Simulation summary

formula, symmetry, case, measured, method, remark, result
HfPtSe2Te2, -, sheet, -, rSCAN, doubtful, valence band maximum below the vacuum level 5.17 eV
Ba₃In₂O₃Se₃, Imm2, cell parameters taken from Ba₃In₂O₃S₃, -, PBEsol, -, conduction-band effective mass 0.32 mₑ
Al₄TeSe₂S, -, "ultrathin sheet, both in-plane lattice constants changed by +6%", -, PBE+D3(BJ), doubtful, electron affinity 4.16 eV
Sn₂C₅Si, R3m, -, -, SCAN, -, computed VBM–CBM gap 0.00 eV
iridium(IV) oxide, Pa-3, -, IrO2 (P42/mnm): density 11.7 g/cm³, r²SCAN, -, ρ_calc 12.81 g/cc; mean nearest-neighbour distance 1.997 angstrom; unit-cell parameter a 4.881 angstrom; shortest interatomic distance involving Ir 1.997 angstrom
indium mononitride, F-43m, "-3% biaxial strain in (001), no Poisson relaxation", "InN (F-43m): highest zone-centre phonon 457 cm⁻¹ (film, Raman scattering)", LDA, without LO-TO splitting, top zone-centre optical mode 525 cm^-1
niobium-three-tin, Pm-3m, external pressure of 1.5 GPa, "Nb3Sn (phase not stated) at ambient pressure: band gap 0 eV (a metal, no gap)", rSCAN, -, computed VBM–CBM gap 0.00 eV
W₃VS₈, Pmm2, uniaxial strain ∥ [100]: +0.8%, -, GFN1-xTB (tight binding), -, electronic density of states near the Fermi level (within about 0.4 eV) 0.393 states/eV per atom; strain energy per atom 0.600 meV atom⁻¹; uniaxial stress (tension positive) 1.308 GPa
dipalladium silicide, Pnnm, -, "Pd2Si (Fe2P type, P-62m): density 9.589 g/cm³ (X-ray density)", PBEsol, -, unit-cell parameter a 4.229 angstrom; lattice parameter b 7.327 angstrom; length of lattice vector c 2.805 angstrom; ρ_calc 9.208 g/cc; mean nearest-neighbour distance 2.435 angstrom
Cu3PS4, Pm, -, Cu3PS4 (Pmn21): volume 17.52 Å³/atom (diffraction), PBEsol, -, cell volume per atom 17.0 Å3/atom
In₂AsSb, P-4m2, ε_biax = -2.25% in the (100) plane, -, LDA, -, strain energy per atom 9.581 meV atom⁻¹; average of the two in-plane principal stresses (tension taken as positive) -2.274 GPa
dipotassium sodium aluminum hexafluoride, Fm-3m, "-2.25% biaxial strain in (111), no Poisson relaxation", unstrained K2NaAlF6 (Fm-3m): refractive index 1.376 (at 589 nm), PBEsol, -, "lowest optical phonon frequency at Γ (imaginary shown as negative) 38.12 cm^-1; ⟨ε∞⟩ 2.053; n_avg (long-wavelength limit, mean over directions) 1.433; optical anisotropy Δn (ne − no) 0.000"